Computed values

## 2H-tin disulfide (P3̄m1), at 4.5 GPa
rev-vdW-DF2 results
lowest zone-center optical phonon frequency (negative if imaginary): 207.7 1/cm
lattice thermal conductivity at room temperature, averaged over x, y and z: 10.93 W/m·K
κ_ph(300 K) perpendicular to the c axis: 14.13 W/m·K
average κ_L at room temperature (isotopically pure): 11.30 W/m·K
experiment: SnS2 (P-3m1): thermal conductivity 3.45 W/(m K) (nanostructure, 16 nm, in the basal plane, 295 K, microfabricated thermoelectric measurement platform)

## NiCu2Al (F-43m), on the lattice of PtCu2Al
r2SCAN+rVV10 results
net spin moment: 0.0 μB per atom

## InAl₅P₄Sb₂ (P3m1)
rMS-RPBEl results
density of states N(E) averaged over approximately E_F ± 0.4 eV: 0.089 states/eV per atom

## BaSrLaCa₃ (I4/mmm)
DFT (r2SCAN) results
formation energy: 0.1 eV per atom

## GaBrI₂ (P1̄)
r2SCAN+D3(BJ) results
directional harmonic mean hole mass ⟨1/m_h*⟩⁻¹: 1.606 m_e

## Ge5SnS5Te (P3m1), -3.6% biaxial strain in the (0001) plane
rVV10 results
remark: without LO-TO splitting
highest phonon wavenumber at q = 0 (without LO–TO splitting): 308 1/cm

## Cs₃O₄F (I4/mmm), on the lattice of Rb3O4F
DFT (r2SCAN) results
density of states N(E) averaged over approximately E_F ± 0.2 eV: 1.116 states/eV per atom

## CaLa₂In (P4/mmm)
DFT-PBEsol results
formation energy: -0.2 eV per atom

## Sc4GaN5 (Immm)
SevenNet-0 (machine-learned potential) results
volume per atom: 11 Å^3/atom

## Lu₂Tl₂SSe₃ (P3m1)
DFT-PBEsol results
lowest zone-center optical phonon frequency (negative if imaginary): 32.43 1/cm
direction-averaged optical dielectric constant: 8.699
polarization-averaged long-wavelength refractive index: 2.949
linear birefringence (e-ray index minus o-ray index): 0.158

## InSbSSe₂ (P3m1), +1.5% shear strain between [11-20] and [1-100]
rVV10 results
strain energy: 0.282 meV/atom
shear stress: 0.218 GPa

## Zr₃IrRhNiAl₃ (P6̄)
SOGGA results
volume per atom: 16 Å^3/atom

## Cd₂Zn₂SeS₃ (C2)
DFT-PBEsol results
incompressibility: 66 GPa

## ferroelectric LiTaO3 (R3c), +3% uniaxial strain along [0001]
hybrid DFT (HSE06) results
calculated minimum vertical band gap: 4.854 eV
experiment: unstrained LiTaO3 (R3c): smallest direct gap 4.9 eV (298 K)

## BaCa₂Br₆ (P3̄1m)
DFT-PBEsol results
formation energy: -2.2 eV per atom

## GaAl₂N₃ (P3̄m1), +2.4% shear strain between [0001] and [1-100]
DFT-PBEsol results
strain energy: 2.541 meV/atom
shear stress: 3.899 GPa